Within vdW-DF, Ag1 Hf1 Ti1 (P4/nmm) is found to have a theoretical band-gap energy of 0.0 eV.
Within HSE12s, MgSc2Ir (P4/mmm) (+0.5% biaxial strain in the (110) plane) is found to have a theoretical band-gap energy of 0.0 eV.
In4 Pd3 (R3̄m) was studied in SCAN, where its theoretical band-gap energy equals 0.0 eV.
Experimentally, Si0.4Ge0.6 (alloy, amorphous) has an optical gap of 1.41 eV (film, hydrogenated alloy). Within TM, ordered Si₀.₄Ge₀.₆ (R3m) (at 6 gigapascals) is found to have a theoretical band-gap energy of 0.4 eV.
Mg2CoCuN2 (Pmmm) was studied in PBEsol+DMFT, where its theoretical band-gap energy equals 0.0 eV.
Ba2SrInO (P4/mmm) was studied in HSEsol, where its theoretical band-gap energy equals 0.0 eV.
Measurements on Se1 Yb1 (Fm-3m) find a band gap of 1.45 eV (upper end of a quoted experimental range). Se1 Yb1 (Pm3̄m) was studied in HSE06, where its theoretical band-gap energy equals 0.7 eV.
orthorhombic Al₂W₃O₁₂ was studied in GW (G₀W₀@r2SCAN), where its theoretical band-gap energy equals 7.5 eV.
Within LAK, D019 Ti3Sn (P63/mmc) is found to have a theoretical band-gap energy of 0.0 eV.
Ni7 Ru1 Si8 (Cm) was studied in PBEsol, where its theoretical band-gap energy equals 0.0 eV.
In the lab, TiO2 (Pbcn) shows an optical gap of 3.18 eV (nanostructure, roughly, taken as an indirect gap, at an unstated temperature, by EELS and diffuse reflectance, on a nanocrystalline powder). Within AM05, TiO₂-II is found to have a theoretical band-gap energy of 2.6 eV.
MAX-phase V₂GaC (uniaxially strained by +1% along [11̄00]) was studied in MS-B86bl, where its theoretical band-gap energy equals 0.0 eV.
Ag3 F7 Hf1 (Cm) (uniaxially strained by +2.4% along [100], zero transverse strain) was studied in mBJ, where its theoretical band-gap energy equals 3.9 eV.
In experiments on Cu1 F1 S1 Sr1 (P4/nmm), the band gap is 3.1 eV. Cu1 F1 S1 Sr1 (P4/nmm) was studied in vdW-DF3-opt2, where its theoretical band-gap energy equals 1.6 eV.
Within MVS, Au2 Cu3 Pd3 (Cmmm) (+2% biaxial strain parallel to (001)) is found to have a theoretical band-gap energy of 0.0 eV.
As1 Te2 (P3̄m1) was studied in HSE12s, where its theoretical band-gap energy equals 0.0 eV.
Fe1 P1 Te1 (P2₁/c) was studied in B3PW91, where its theoretical band-gap energy equals 2.2 eV.
Ag1 Al4 Co2 Ir1 (R3̄m) (lattice fixed to that of IrCo₂NiAl₄) was studied in MS-B86bl, where its theoretical band-gap energy equals 0.0 eV.
Within GW (G₀W₀@PBE), tetrabasic lead sulfate (Pb₅SO₈) (+1% biaxial strain parallel to (001)) is found to have a theoretical band-gap energy of 3.1 eV.
In the lab, Ba1 Ir1 O3 (9R, C2/m) shows an optical gap of 0.15 eV (single crystal, approximate, gap opening below the 180 K magnetic transition). Ba1 Ir1 O3 (P6₃/mmc) was studied in HSE06, where its theoretical band-gap energy equals 0.0 eV.
Within B3PW91, Hg2 Pb2 Te5 Zn1 (I4̄m2) is found to have a theoretical band-gap energy of 1.3 eV.
Sc2S (P63mc) was studied in HSE06, where its theoretical band-gap energy equals 0.0 eV.
NiSiP2 (P-4m2) (-1% biaxial strain in the (001) plane) was studied in HSE06, where its theoretical band-gap energy equals 0.0 eV.
Within LDA, Pd2 Ta5 (I4/mmm) is found to have a theoretical band-gap energy of 0.0 eV.
Cr1 I6 Li1 Rb2 (P3̄m1) was studied in r2SCAN, where its theoretical band-gap energy equals 1.3 eV.
Hf1 Pt2 Se5 Te1 (Cm) was studied in rev-vdW-DF2, where its theoretical band-gap energy equals 0.3 eV.
Within AK13, Au1 Cs1 Se2 (P4/mbm) (at 0.5 gigapascals) is found to have a theoretical band-gap energy of 1.5 eV.
As1 Nb1 O5 (P4/nmm) was studied in sX-LDA, where its theoretical band-gap energy equals 4.9 eV.
Within HSE06, Cd1 O7 Si2 Zr1 (C2) (uniaxially strained by -4.5% along [100]) is found to have a theoretical band-gap energy of 5.6 eV.
Mg1 N1 Zr2 (Cmcm) was studied in rev-vdW-DF2, where its theoretical band-gap energy equals 0.0 eV.
Within HSE06+D3(BJ), S2 Ta1 (Fmm2) (initial space group Cmm2) is found to have a theoretical band-gap energy of 0.0 eV.
Within WC, Cu1 P3 Pb1 Si1 (Cm) (lattice fixed to that of CuGeSiP₃) is found to have a theoretical band-gap energy of 0.0 eV.